Formula & Space group & System & Theory & Remark & Result & lab value \\
\hline
B20 CrSi & - & - & rev-vdW-DF2 & - & net spin moment 0.00 μB per atom & - \\
YFe$_{3}$ & R$\bar{3}$m, rhombohedral & - & LAK & - & net spin moment 1.67 μB per atom & net moment = 1.22 μB/atom (at a low temperature) \\
Zn$_{3}$As$_{2}$ & P4$_{2}$/nmc, tetragonal & - & DFT (PBEsol) & - & atomic volume 19.9 Å3/atom & volume = 20.33 Å³/atom (diffraction) \\
alpha-La$_{2}$S$_{3}$ & - & - & DFT-LDA & - & P-wave velocity 5.08 km s⁻¹; shear-wave speed 2.76 km s⁻¹; θ$_{D}$ 319 K & Debye temperature = 317 K (α) \\
scheelite-type CaWO$_{4}$ & - & structure from r2SCAN relaxation & G₀W₀@r2SCAN, plus r2SCAN's shift by spin-orbit coupling & - & calculated VBM–CBM gap 6.52 eV & - \\
β-CdTeO3 & Pnma & - & DFT (PBEsol) & - & E$_{f}$ -1.16 eV atom⁻¹ & CdTeO3 (phase not stated): formation enthalpy = -645.6 kJ/mol, or -1.338 eV/atom (crystalline) \\
Cs$_{3}$Nb$_{2}$AsSe$_{11}$ & Cc, monoclinic & - & RPBE & - & unit-cell parameter a 16.120 Å; cell length b 15.184 Å; length of lattice vector c 10.955 Å; unit cell parameter beta 95.41 deg & - \\
MAX-phase Ti$_{2}$GeC & - & - & HSE06 hybrid DFT & - & bulk modulus 173 GPa & bulk modulus = 211 GPa (298 K, compression) \\
rutile MgF$_{2}$ & P4$_{2}$/mnm, tetragonal & - & DFT-LDA & without LO-TO splitting & highest phonon wavenumber at q = 0 (without LO–TO splitting) 525 cm-1 & highest zone-centre phonon = 515 cm⁻¹ (polarized Raman scattering at room temperature) \\
RbSn$_{2}$Br$_{5}$ & I4/mcm, tetragonal & - & HSE06+D3 & - & atomic volume 30.8 Å3/atom & - \\
sillenite Bi$_{12}$TiO$_{20}$ & - & - & LAK & - & E$_{f}$ -1.50 eV atom⁻¹ & - \\
α-NbO2 & I41/a & - & r2SCANh & - & atomic volume 11.7 Å3/atom & volume = 11.69 Å³/atom (diffraction) \\
ScAlO3 perovskite & Pnma & - & BLYP & - & stiffness matrix element C33 373 GPa; stiffness matrix element C44 106 GPa; stiffness matrix element C66 140 GPa & - \\
FeB-type YPt & Pnma, orthorhombic & - & rev-vdW-DF2 & - & unit-cell parameter a 7.002 Å; cell length b 4.502 Å; length of lattice vector c 5.548 Å & - \\
Ru$_{2}$TiSi & Fm$\bar{3}$m, cubic & - & optB88-vdW & - & atomic volume 13.5 Å3/atom & - \\
alpha-quartz-type GaAsO$_{4}$ & - & - & HSE06+D3 & - & E$_{f}$ -1.59 eV atom⁻¹ & formation enthalpy = -1.739 eV/atom (298 K) \\
matlockite-type BiOI & - & - & rev-vdW-DF2 & - & unit-cell parameter a 4.015 Å; length of lattice vector c 9.234 Å & a = 4.02, c = 9.16 Å (E0_1 type) \\
scheelite-type PbWO4 & I41/a & - & BLYP & - & static dielectric constant κ 40.2 & static permittivity = 21.4 (ceramic, microwave frequency) \\
BaMn$_{2}$Sb$_{2}$ & I4/mmm, tetragonal & - & SCAN & - & P-wave velocity 3.31 km s⁻¹; shear-wave speed 1.85 km s⁻¹; θ$_{D}$ 200 K & Debye temperature = 202 K (tetragonal ThCr2Si2-type, calorimetric, heat capacity) \\
OsO$_{2}$ & P4$_{2}$/mnm, tetragonal & - & BEEF-vdW & - & net spin moment 0.00 μB per atom & - \\
CeRh$_{3}$ & Pm$\bar{3}$m, cubic & - & PBE+D3 & - & E$_{f}$ -0.61 eV atom⁻¹ & - \\
LuSi & Cmcm, orthorhombic & - & PET-MAD (a learned potential that was trained on r2SCAN), at its own relaxed structure and not DFT's & - & atomic volume 19.7 Å3/atom & - \\
orthorhombic SrBi$_{2}$Nb$_{2}$O$_{9}$ & - & - & r2SCANh & the highest polar mode's & ω$_{TO}$(Γ) 903 cm-1 & - \\
TlPbI$_{3}$ & Cmcm, orthorhombic & - & rev-vdW-DF2 & - & atomic volume 41.1 Å3/atom & volume = 40.81 Å³/atom (diffraction) \\